Computed values

Ba2PbTiO6 (P4mm) by DFT-r2SCAN (remark: doubtful: it includes the strain energy of another functional's geometry) → formation enthalpy -2.67 eV atom⁻¹
Cu3Co5 (Pmm2) by revTPSS → net magnetization 1.05 μB per atom
ZrCuSi2 (P4/nmm) by DFT-PBEsol → formation enthalpy -0.61 eV atom⁻¹
HfNiP (Pnma) by DFT-PBE → formation enthalpy -1.07 eV atom⁻¹
Ti3SiO8 (C2/m) by GFN1-xTB (tight binding) → mean atomic volume 8.9 Å³ per atom
ScTaO4 (scandium tantalate) (C2/c), lattice fixed to that of YTaO4 by PET-OMat-S (machine-learned potential) (remark: without LO-TO splitting) → maximum zone-center phonon frequency (no LO-TO splitting) 736 1/cm
V5B2Si (I4/mcm) by DFT-PBEsol → formation enthalpy -0.74 eV atom⁻¹
WCu (P4/nmm), -1.6% biaxial strain in the (100) plane by DFT-PBEsol → mean atomic volume 13.7 Å³ per atom
Hf3VAlSi3 (Pm), +3.6% uniaxial strain along [010], other dimensions held by DFT-PBEsol → density of states N(E) averaged over approximately E_F ± 0.2 eV 0.358 states/eV per atom, strain energy per atom 15.58 meV per atom, uniaxial tensile stress (negative in compression) 8.302 GPa
ordered Sb2S0.5Te2.5 (Pm), uniaxial strain ∥ [001]: +1.5% by PBE+D3(BJ) → longest center-to-vertex distance in the Te coordination polyhedron 3.201 Å
VNb3N4 (R-3m) by DFT-r2SCAN → density of states N(E) averaged over approximately E_F ± 0.2 eV 0.594 states/eV per atom
cubic lanthanum dihydride by PBEsol+SOC → density of states N(E) averaged over approximately E_F ± 0.2 eV 0.315 states/eV per atom, average Fermi velocity 5.113 10⁵ m/s
cubic zinc sulfide, -2.4% (001) biaxial strain by DFT (LDA) → mean atomic volume 18.3 Å³ per atom; vs experimental value: unstrained ZnS (F-43m): volume 19.78 Å³/atom (diffraction)
Fe8Co7Ni (P4/mmm), +2% equibiaxial strain in (001), other strain components zero by DFT-PBE (remark: doubtful) → density of states N(E) averaged over approximately E_F ± 0.4 eV 0.812 states/eV per atom, spin polarisation in the vicinity of the Fermi level -62.79 %, strain energy per atom 10.56 meV per atom
Al4Se3 (R-3m) by SCAN → density of states N(E) averaged over approximately E_F ± 0.2 eV 0.344 states/eV per atom
cinnabar-type HgSe (P3221), +0.75% biaxial strain in the (0001) plane by PET-MAD-S 1.6+D3(BJ) (machine-learned potential) → mean atomic volume 27.0 Å³ per atom; vs experimental value: unstrained HgSe (F-43m): volume 27.98 Å³/atom (diffraction)
ordered Ta0.4Nb0.6As (C2/m), at a pressure of 6 GPa by DFT-r2SCAN → mean atomic volume 18.0 Å³ per atom
AuAg (Pm), +1.5% shear strain between [010] and [001] by DFT-PBEsol → average nearest-neighbor distance ⟨d_NN⟩ 2.846 Å, distance from silver to the closest atom in its first coordination shell 2.836 Å, longest center-to-vertex distance in the Ag coordination polyhedron 2.928 Å
YScV2Si4S4 (I4mm) by DFT-r2SCAN → unit-cell parameter a 4.929 Å, cell parameter along the c axis 15.89 Å, density 4.098 g/cm³, average nearest-neighbor distance ⟨d_NN⟩ 2.553 Å, distance from silicon to the closest atom in its first coordination shell 2.451 Å, longest center-to-vertex distance in the Si coordination polyhedron 2.625 Å
HfZrNiAl (F-43m) by PET-OMat-S (machine-learned potential) → elastic constant C11 102.6 GPa, elastic constant C12 104.5 GPa, elastic constant C44 -31.33 GPa
MgZnBiI (P3m1) by DFT-PBEsol → formation enthalpy -0.16 eV atom⁻¹
ordered Sn0.2Si0.8C (R3m) by DFT-PBE → m_e* 0.39 m₀
ordered CdS0.5Se0.5 (R3m), +2% (0001) biaxial strain by HSE06@PBE → calculated electronic band gap 1.54 eV
Mg2Si (Fm-3m) by DFT-PBE → Voigt-Reuss-Hill Poisson ratio ν_VRH 0.168, longitudinal sound speed in the polycrystalline material 7.692 km/s, polycrystalline shear wave velocity 4.861 km/s, Debye temperature Θ_D from the average sound velocity 573.1 K; vs experimental value: Poisson's ratio 0.18, Debye temperature 570 K (from elastic constants, resonant ultrasound)